Within LDA (VWN), a 2D sheet of 1T-CoTe₂ (3 layers) is found to have a theoretical band gap of 0.00 eV. In the lab, bulk CoTe2 (Pnnm) shows a band gap of 0 eV (a metal, no gap).
Within WC, the (0001) surface of rhombohedral Bi [R-3m] (3.9 Å film) is found to have a theoretical band gap of 0.40 eV. In experiments on bulk Bi (R-3m), the smallest direct gap is 0.01 eV (semimetal, gap at L point, approximate).
Within DFT (PBE), the rhombohedral ordered Mg₀.₅Zn₀.₅O (112̄0) surface [R3̄m] (4.5 Å film) is found to have a theoretical band gap of 0.29 eV. As measured, Mg0.5Zn0.5O (alloy) has a band gap of 4.5 eV (film).
Sc2AlCu [P4/mmm] was studied in r2SCAN meta-GGA, where its theoretical band gap equals 0.00 eV.